We ran HSEsol on a neutral strontium vacancy (site 3 of 3) in Sr7Au3 intermetallic (space group P63mc, no. 186) (40-atom cell) and found that its density of states within about 0.4 eV of the Fermi level is 0.630 states/eV per atom.
We ran r2SCAN on SnS (tin sulfide) (space group P4/nmm, no. 129) (remark: doubtful: it relaxed to a cell whose proportions differ from the given one's by over 8%) and found that its volume is 27 Å³ per atom. As measured, SnS (Pnma) has a volume of 24.31 Å³/atom (diffraction).
We ran HSE06 on a film with its surfaces parallel to the (10-10) planes of La3CoAl3Si2 (lanthanum cobalt aluminum silicide) (about 12 Å thick (on the ordered crystal's own axes)) and found that its density of states within about 0.2 eV of the Fermi level is 0.404 states/eV per atom.
We ran HSE03 on the (001) surface of Pd2Al (space group Pnma) (15.6 Å film) and found that its density of states within about 0.2 eV of the Fermi level is 0.325 states/eV per atom.
We ran r2SCAN on Sc2Pt3IrGe4 (space group C222) and found that its lattice constant a is 5.630 Å, its lattice constant b is 5.637 Å and its lattice constant c is 10.90 Å.
We ran HSE06 on a substitutional nickel impurity at the rhodium site in Ba2RuRhGe2 (barium ruthenium rhodium germanide) (space group P-4m2, no. 115) (1 in 4) (remark: doubtful: it relaxed to a cell whose proportions differ from the given one's by over 8%) and found that its density of states within about 0.4 eV of the Fermi level is 0.539 states/eV per atom.
We ran r2SCAN on a substitutional platinum impurity at the gold site (site 3 of 3) in Sc3NiAu2 intermetallic (space group P-3m1, no. 164) (8.33% Pt) and found that its lattice constant a is 4.668 Å, its lattice constant c is 11.55 Å, its mean distance from the doped site to its 14 nearest neighbours is 3.035 Å and its change in volume per atom is -0.492 %.
When a neutral aluminum self-interstitial in AgAl7 intermetallic (space group R-3m, no. 166) (32-atom cell, Ag-rich) is calculated with mBEEF (remark: doubtful: it includes the strain energy of another functional's geometry), the formation energy is 3.0 eV.
When a neutral nitrogen vacancy (next to 4 Hf and 2 Nb) in HfNbN2 (hafnium niobium nitride) (space group Pbcm, no. 57) (32-atom cell, from the pure elements) is calculated with HSE06 (remark: doubtful: it includes the strain energy of another functional's geometry), the formation energy is 3.2 eV.
We ran r2SCAN on Cs2PdAuO4 (cesium palladium gold oxide) (space group Amm2, no. 38) and found that its formation energy is -0.9 eV per atom.
We ran HSE12+SOC on the (11-20) surface of Na2ThF6 (space group P-31m) (11.3 Å film) (remark: doubtful: it includes the strain energy of another functional's geometry) and found that its surface energy is 0.5 J/m².
When Cr3Si4 (chromium silicide) (space group I4/mmm, no. 139) is calculated with PBEsol, the formation energy is -0.4 eV per atom.
We ran optB88-vdW on the (10-10) face of Mg3Y2Au4 intermetallic (space group P-3m1, no. 164) (8.2 Å film) (remark: doubtful) and found that its density of states within about 0.2 eV of the Fermi level is 0.593 states/eV per atom.
When a substitutional silver impurity at the titanium site in Ti2Pd3 intermetallic (space group C2/m, no. 12) (1 in 12) is calculated with r2SCAN, the density of states within about 0.4 eV of the Fermi level is 0.706 states/eV per atom.
We ran r2SCAN on AuAgBiSe3 (gold silver bismuth selenide) (space group P21/m, no. 11) and found that its lattice constant a is 8.208 Å, its lattice constant b is 4.130 Å and its lattice constant c is 9.189 Å.
We ran PBEsol on In2CuMnS4 (indium copper manganese sulfide) (space group I-42m, no. 121) and found that its lattice constant a is 5.613 Å and its lattice constant c is 11.09 Å.
We ran PBEsol on Mg5S4Se (space group I4/mmm, no. 139) (remark: doubtful) and found that its electron effective mass is 0.33 electron masses.
We ran SevenNet-0 (machine-learned potential) on the (100) face of Sr2In2O5 (strontium indium oxide) (space group C2/m, no. 12) (4.8 Å film) and found that its surface energy is 0.5 J/m².
We ran SevenNet-0 (machine-learned potential) on Co4Ni2Cu intermetallic (space group P3m1, no. 156) and found that its shear modulus (Hill average) is 55.82 GPa, its Young's modulus (Hill average) is 149.0 GPa, its elastic constant C11 is 242.9 GPa, its elastic constant C12 is 131.1 GPa, its elastic constant C13 is 82.44 GPa and its elastic constant C33 is 276.4 GPa.
When a neutral chlorine self-interstitial in CsCaMnCl6 (cesium calcium manganese chloride) (space group C2, no. 5) (27-atom cell) is calculated with HSE06 (remark: doubtful), the computed widest gap near the Fermi level is 1.420 eV.
When a substitutional lutetium impurity at the barium site in BaZrSiO5 (space group C2/c, no. 15) (1 in 4) is calculated with r2SCAN, the lattice constant a is 6.930 Å, the lattice constant b is 9.365 Å, the lattice constant c is 7.456 Å, the mean distance from the doped site to its 7 nearest neighbours is 2.394 Å and the change in volume per atom is -3.688 %.
We ran PBEsol on the (101) surface of MgNb2Ir3 (space group P4/mmm) (11.3 Å film) and found that its density of states within about 0.2 eV of the Fermi level is 0.680 states/eV per atom.
When a substitutional niobium impurity at the titanium site in ZrTiSi2O8 (space group Cm, no. 8) (1 in 4) is calculated with r2SCAN, the lattice constant a is 12.02 Å, the lattice constant b is 3.648 Å, the lattice constant c is 6.899 Å, the mean distance from the doped site to its 5 nearest neighbours is 1.992 Å and the change in volume per atom is 0.995 %.
When RhPtNiAl3 intermetallic (space group P4mm, no. 99) is calculated with r2SCAN, the density of states within about 0.4 eV of the Fermi level is 0.368 states/eV per atom.
We ran MACE-MPA-0 (machine-learned potential) on Ti3Pt2NiGe3 (titanium platinum nickel germanide) (space group Imm2, no. 44) and found that its bulk modulus is 153 GPa.
When RuRh4 intermetallic (space group I4/m, no. 87) is calculated with r2SCAN, the density of states within about 0.2 eV of the Fermi level is 1.168 states/eV per atom.
When the (001) surface of CoCu3Sn6 (space group P21/c) (9.1 Å film) is calculated with PBEsol, the computed band gap is 0.0 eV.
We ran PBEsol on the (110) face of MnFe3CoNi intermetallic (space group P4mm, no. 99) (5.2 Å film) (remark: doubtful: the run may have ended in a false, metastable or unconverged electronic or spin state) and found that its density of states within about 0.2 eV of the Fermi level is 1.250 states/eV per atom and its spin polarisation near the Fermi level is -52.37 %.
We ran r2SCAN on a substitutional zinc impurity at the silicon site in Mg3Y3PtSi2 (magnesium yttrium platinum silicide) (space group P31m, no. 157) (1 in 12) and found that its lattice constant a is 7.237 Å, its lattice constant c is 4.250 Å, its mean distance from the doped site to its 9 nearest neighbours is 2.986 Å and its change in volume per atom is 0.220 %.
When a 2D slab of ZnBi2F12 (zinc bismuth fluoride) is calculated with HISS, the ionization energy is 13.0 eV.
When a 2D slab of Ti2Mo3S10 (titanium molybdenum sulfide) (space group Cm, no. 8) (1 layer) is calculated with rVV10, the electron affinity is 6.2 eV.
We ran HSE06 on Nb2MoSiGe (space group Pmc21, no. 26) and found that its formation energy is -0.5 eV per atom.